Task: estimate the PBEsol result for BaErP2O8 in P-3m1.
Answer: maximum site-projected spin moment 3.028 μB

Task: estimate the r2SCAN+D3(BJ) result for C20H16Br4FeS8Se8 in #2 (-2.4% biaxial strain in (010), no Poisson relaxation).
Answer: calculated energy band gap 0.0 eV

Task: estimate the HSE06 result for ordered Mg0.8Zn0.2S0.2Se0.8 in #1 (-1% uniaxial strain parallel to [001]).
Answer: calculated E_g (direct) 3.484 eV, orientationally averaged effective hole mass (harmonic average) 0.628 m0, strain energy 0.461 meV per atom and uniaxial stress (tension positive) -0.549 GPa

As measured, C6H4BCl3N2Se (C2/m) at ambient pressure has a volume of 14.43 Å³/atom (296 K, diffraction).
Q: What does PET-OMAD-S+D3(BJ) (machine-learned potential) give for C6H4BCl3N2Se in #12 (at p = 1.5 GPa)?
A: The volume is 12 Å^3/atom.

Q: What does MS2 give for ordered Al0.75Ga0.25O in #5 (under biaxial strain of +1% in the (001) plane)?
A: The orientationally averaged effective hole mass (harmonic average) is 1.150 m0.

Task: estimate the vdW-DF-cx result for Sc2FeAg in #123.
Answer: density of states N(E) averaged over approximately E_F ± 0.2 eV 0.539 states/eV per atom and ⟨v_F⟩ 4.389 10⁵ m/s

Task: estimate the PBEsol result for α-CuGaO2 (-0.75% uniaxial strain parallel to [11-20]).
Answer: m_e* 0.47 m0

Task: estimate the rev-vdW-DF2 result for AgAuGa2O4 in #5.
Answer: volume 16 Å^3/atom

Task: estimate the r2SCAN result for ordered Mg0.8Zn0.2S in #160 (at the lattice parameters of Mg4ZnSe5).
Answer: calculated E_g (direct) 2.679 eV

Q: What does MACE-MPA-0 (machine-learned potential) give for MoCu2Co in #63 (remark: without LO-TO splitting)?
A: The highest Γ-point phonon frequency is 242 cm^-1.

Measurements on TiSe2 (P-3m1) at ambient pressure find a C11 of 120 GPa and a C12 of 42 GPa.
Task: estimate the r2SCAN+D3(BJ) result for 1T-TiSe2 in #164 (at p = 0.5 GPa).
Answer: density of states N(E) averaged over approximately E_F ± 0.2 eV 0.235 states/eV per atom, ⟨v_F⟩ 3.329 10⁵ m/s, G_VRH 28.27 GPa, E_VRH 69.18 GPa, C11 124.3 GPa and C12 28.40 GPa

Task: estimate the OFR2 result for VSiC2 in #156 (+1% uniaxial strain parallel to [11-20]).
Answer: calculated energy band gap 0.0 eV

Task: estimate the r2SCAN result for ZnPtO3 in #65.
Answer: orientationally averaged effective hole mass (harmonic average) 1.371 m0 and median photon energy of the optical transitions 5.161 eV

Task: estimate the MACE-MPA-0 (machine-learned potential) result for ordered Al0.5In0.5P0.5Sb0.5 in #6 (remark: without LO-TO splitting).
Answer: highest Γ-point phonon frequency 402 cm^-1

As measured, C7H9NO2S (P1) at ambient pressure has a volume of 10.14 Å³/atom (295 K, diffraction).
Task: estimate the HSE06+D3 result for C7H9NO2S in #1 (at p = 2 GPa).
Answer: volume 9 Å^3/atom

Q: What does PBEsol give for MnTe in #194 (remark: doubtful)?
A: The density of states N(E) averaged over approximately E_F ± 0.2 eV is 0.452 states/eV per atom.